First-principles data

YScGe2O7 (space group #5) by r2SCAN → hole mass (harmonic mean over directions) 1.891 m_e
RbLi2InBr6 (space group #148) by HLE16 → calculated band gap 3.5 eV
Au2HgGeS2Te2 (space group #5), using the Ag2HgGeS2Te2 cell parameters by PBEsol (remark: doubtful: the gap is so narrow that the bands may be crossed or inverted) → calculated smallest direct gap 0.153 eV
Ag3Tl3Te4Se2 (space group #12) by PET-MAD-S 1.6 (machine-learned potential) → transverse speed of sound in a polycrystal 1.489 km/s, elastic Debye temperature 166.1 K
W2AlRh (space group Pmm2) by r2SCAN+SOC → energy of formation -0.1 eV/atom
Mg3NiO4 (space group #221), +3% strain along [110], no Poisson relaxation by DD-RSH-CAM → largest spin moment on one atom 1.824 μB
ScCd2BiO6 (space group R3) by LDA → volume 13 Å³/atom
ordered In0.25Al0.75N (space group #156) by r2SCAN → volume 12 Å³/atom
InAl4BP6 (space group #156) by HLE17 → calculated smallest direct gap 0.607 eV
SnSi6C (space group P3m1) by PBEsol → volume 19 Å³/atom
GaAl3 (space group Cmmm) by PBEsol+D3(BJ) → volume 16 Å³/atom
InSn (space group #123), ε_[100] = -1%, uniaxial by optPBE-vdW (remark: doubtful: the k-mesh, or the interpolation on it, may be too coarse) → energy relative to the unstrained cell 0.552 meV/atom, uniaxial stress, positive in tension -0.673 GPa
CaMnSe2O8 (space group C2/m) by CHGNet 0.3.0 (machine-learned potential) → volume 15 Å³/atom
8H-SiC (space group #186), +3% strain along [1-100], no Poisson relaxation by PET-OMAD-S (machine-learned potential) → energy relative to the unstrained cell 13.11 meV/atom, uniaxial stress, positive in tension 13.26 GPa
ScCo3B2 (space group P6/mmm) by PBEsol+DMFT → largest lasting moment of a d shell in the paramagnet 0.129 μB, largest instantaneous moment of a d shell 1.410 μB, mass enhancement of the quasiparticles 1.296
ZnLuGaSe2STe (space group P1) by PBEsol → calculated smallest direct gap 1.871 eV
Hf2Pt2TlSb (space group #122) by PBEsol (remark: doubtful) → static permittivity 22
Ba2SrCaCu (space group #123), using the Ba2SrCaAg cell parameters by r2SCAN → resistivity from phonons at 300 K (in the basal plane) 38.48 μΩ cm, resistivity from phonons at 300 K (along c) 44.08 μΩ cm, electron-phonon coupling constant λ 0.181, electrons' mean free path at 300 K 10.72 nm
Mg3AgAl3Ge2 (space group #189) by r2SCAN → energy of formation -0.2 eV/atom
NaBeAs (space group P-6m2) by ωB97X → volume 19 Å³/atom; vs experiment: NaBeAs (P63/mmc): volume = 18.85 Å³/atom (diffraction)
RuCu4Al5 (space group #123) by r2SCAN → calculated band gap 0.0 eV
Li2NaTa3O9 (space group #164) by HISS+SOC → volume 12 Å³/atom
ScCa2BiO6 (space group R3) by GW (G₀W₀@HSE06) → calculated smallest direct gap 4.855 eV
ordered Ba0.5Ca0.5Se (space group #166) by r2SCAN → calculated band gap 2.3 eV
CuGaSeS (space group #9) by HSE06 → highest zone-centre vibration of the computed cell 345.8 cm⁻¹, energy of mixing from CuGaSe2 and CuGaS2 in the I-42d structure 5.429 meV/atom
PdNiIn2 (space group Fm-3m) by r2SCAN → energy of formation -0.3 eV/atom
NaPS (space group P21/m) by PBEsol → volume 22 Å³/atom
Sr2Fe2OS2H2 (space group #139) by PBEsol → density of states within about 0.2 eV of the Fermi level 0.540 states/eV per atom, spin polarisation near the Fermi level -26.12 %, largest spin moment on one atom 2.864 μB
Mg2Zn3S4Se (space group I-4m2) by vdW-DF2 (remark: doubtful) → hole mass (harmonic mean over directions) 0.450 m_e
TaPt2 (space group Immm), +3.6% shear strain between [100] and [010] by PET-MAD-S 1.6 (machine-learned potential) → energy relative to the unstrained cell 8.409 meV/atom, shear stress 4.705 GPa
SbP3O4F4 (space group #1), using the SbAs3O4F4 cell parameters by HSE06+D3(BJ) → lowest optical phonon at the zone centre (negative if imaginary) 38.69 cm⁻¹
Cd8S5Te3 (space group P3m1) by r2SCAN (remark: doubtful: the gap is so narrow that the bands may be inverted) → hole mass (harmonic mean over directions) 0.274 m_e